| formula | space group | case | theory | remark | result | observed |
|---|---|---|---|---|---|---|
| chromium(III) chloride | - | ultrathin sheet, lattice fixed to that of CrBr3 | PW91 | - | electron affinity 5.50 eV | - |
| Fe6 Ga6 Lu1 | Immm | - | DFT (PBE) | - | volume 14.1 Å³/atom | - |
| In3GaP4 | Amm2 | +1.12% shear strain between [100] and [010] | MACE-MPA-0 (machine-learned potential) | - | energy relative to the unstrained cell 0.196 meV/atom; shear stress 0.222 GPa | - |
| cubic perovskite strontium titanate | - | under 2 GPa pressure | DFT (PBEsol) | without LO-TO splitting | top optical phonon 545 cm-1 | SrTiO3 (cubic perovskite, Pm-3m) at ambient pressure: highest zone-centre phonon 544 cm⁻¹ (single crystal, 300 K, infrared ellipsometry) |
| Ga3PAs2 | P3m1 | P3m1 order with 33% unlike pairs | GFN1-xTB (tight binding) | - | energy relative to the P63mc order -0.557 meV/atom | - |
| Mo1 O6 W1 | P4mm | +0.75% biaxial strain parallel to (001) | DFT (r2SCAN) | doubtful | energy relative to the unstrained cell 2.052 meV/atom | - |
| calcium chloride | - | ultrathin sheet | DFT (r2SCAN) | - | electron affinity 2.15 eV | - |
| Hf2 N4 Ti1 V1 | Cmmm | lattice fixed to that of Hf2ZrTiN4 | DFT (PBE) | doubtful | net moment 0.14 μB/atom | - |
| Cd1 S2 Zn1 | P-4m2 | lattice fixed to that of CdZnSe2 | PBE+D4 | - | calculated smallest direct gap 0.972 eV | - |
| Cd3 Cl8 Zn1 | - | ultrathin sheet | DFT-LDA | - | hole mass (harmonic mean over directions) 0.967 m_e | - |
| 6H-SiC | P63mc | - | HSE06@PBE | - | calculated band gap 2.94 eV | band gap 3.0 eV (6H, 300 K) |
| cadmium sulfide | P3m1 | +3% biaxial strain parallel to (0001) | PET-OMat-S (machine-learned potential) | - | volume 27.1 Å³/atom | unstrained CdS (F-43m): volume 24.81 Å³/atom (diffraction) |